First-principles data

PBE predicts that cesium gold selenide (Cs3AuSe2) in R-3c has a calculated band gap of 1.87 eV.
HSE06 gives CsNaGeF6 in F-43m a calculated band gap of 8.39 eV.
r²SCAN+rVV10 predicts that strontium manganese antimonide (SrMn2Sb2) in P-3m1 has a calculated band gap of 0.38 eV.
r2SCAN predicts that Li2MgPb intermetallic in Fm-3m has a calculated band gap of 0.00 eV.
an optimally tuned hybrid with spin-orbit coupling predicts that SrAg2SiS4 in I222 has a calculated band gap of 2.21 eV. Experiment gives SrAg2SiS4 (tetragonal, I-42m) a band gap of 2.08 eV.
HSE06 gives calcium tungsten molybdenum oxide (Ca6WMoO12) in R-3 a calculated band gap of 4.19 eV.
r²SCAN+rVV10 predicts that rubidium lanthanum telluride (RbLaTe4) in P4/nbm has a calculated band gap of 0.70 eV.
DD-r²SCANH with spin-orbit coupling predicts that cesium silver scandium fluoride (Cs2AgScF6) in Fm-3m has a calculated band gap of 8.34 eV.
HSE06 gives plumboselite (Pb3O2(SeO3)) in Cmc21 a calculated band gap of 3.27 eV.
HSE06 gives BaLaCuGaO5 in Cc a calculated band gap of 2.87 eV.
PBE predicts that NdZrB2S in P3m1 (remark: 4f levels left out) has a calculated band gap of 0.00 eV.
HSEsol gives potassium beryllium phosphide (K4BeP2) in R-3m a calculated band gap of 1.82 eV.
HSE06 predicts that Rb2GeBr6 in P63mc has a calculated band gap of 1.99 eV.
PBE gives Ba2SiO4 in Cmc21 a calculated band gap of 3.84 eV.
HSE06 gives Sb2Te2Se in P-3m1 a calculated band gap of 0.45 eV. When Sb2Te2Se (alloy, R-3m) is measured, the band gap is 0.42 eV (98 K, FTIR).
r²SCAN+U gives strontium yttrium oxide (SrY2O4) in Cmcm a calculated band gap of 3.68 eV. As measured, SrY2O4 (Pnma) has a band gap of 6.1 eV (vacuum-ultraviolet reflectance).